Simulation summary

According to optB86b-vdW, P1 S2 (No. 164) has a volume per atom of 18.1 A^3/atom.
According to r²SCAN+U, Cu3Co2AlO6 (P-3m1) has a volume per atom of 9.9 A^3/atom.
According to DFT (r2SCAN), C3 N2 Nb2 Ti3 (No. 186) has a volume per atom of 10.3 A^3/atom.
At the DFT (r2SCAN) level, Co3 Mn1 (No. 65) shows a volume per atom of 11.6 A^3/atom.
According to r²SCAN+U, La2 Ni1 O6 Ti1 (No. 11) has a volume per atom of 12.2 A^3/atom.
According to r²SCAN+rVV10, C15 Laves phase BaPd2 (No. 227) has a volume per atom of 21.0 A^3/atom.
According to DFT (r2SCAN), Ca1 Na1 O8 Re1 W1 (No. 82) has a volume per atom of 13.2 A^3/atom.
According to optB86b-vdW, BiZn(OH)Te2·3H2O (No. 8) has a volume per atom of 14.9 A^3/atom.
At the DFT (r2SCAN) level, Zr3C2Bi (P63/mmc) shows a volume per atom of 16.8 A^3/atom.
At the r²SCAN+D4 level, C2 Hf2 Sc1 (No. 164) shows a volume per atom of 15.1 A^3/atom.
At the DFT (r2SCAN) level, Cu1 In2 Li1 Te4 (No. 82) shows a volume per atom of 31.7 A^3/atom.
According to DFT (r2SCAN), Cr1 Li1 Te2 (No. 187) has a volume per atom of 24.2 A^3/atom.
According to hybrid DFT (HSE06), PbTi3O7 (Cm) has a volume per atom of 11.6 A^3/atom.
According to r²SCAN+rVV10, Cl2 Ni1 Se2 W1 (No. 156) has a volume per atom of 20.2 A^3/atom.
Experimentally, Al1 H5 Sr1 (Pbcm) has a volume of 10.49 Å³/atom (diffraction). At the r²SCAN+rVV10 level, Al1 H5 Sr1 (No. 19) shows a volume per atom of 10.3 A^3/atom.
According to hybrid DFT (HSE06), Ga1 N1 O2 Zn2 (No. 36) has a volume per atom of 11.8 A^3/atom.
At the r²SCANh level, N4 Ti1 Zr2 (No. 122) shows a volume per atom of 10.7 A^3/atom.
As measured, AgAsS2 (R-3) has a volume of 21.44 Å³/atom (diffraction). At the r²SCAN+rVV10 level, AgAsS2 (R-3) shows a volume per atom of 21.2 A^3/atom.
At the r²SCAN+rVV10 level, C1 F7 N1 (No. 7) shows a volume per atom of 12.8 A^3/atom.
At the DFT (r2SCAN) level, Mo1 Sc1 Tc7 Zr3 (No. 8) shows a volume per atom of 17.1 A^3/atom.
According to DFT (r2SCAN), BaSr3Hf4Ge4O20 (P2) has a volume per atom of 14.2 A^3/atom.
At the vdW-DF3-opt2 level, HfSiTe3 (R-3) shows a volume per atom of 28.8 A^3/atom.
At the HSE06+D3 level, P1 Te2 Ti2 (No. 166) shows a volume per atom of 20.0 A^3/atom.
According to DFT (r2SCAN), Fe3Al4Ti9N16 (P3m1) has a volume per atom of 10.0 A^3/atom.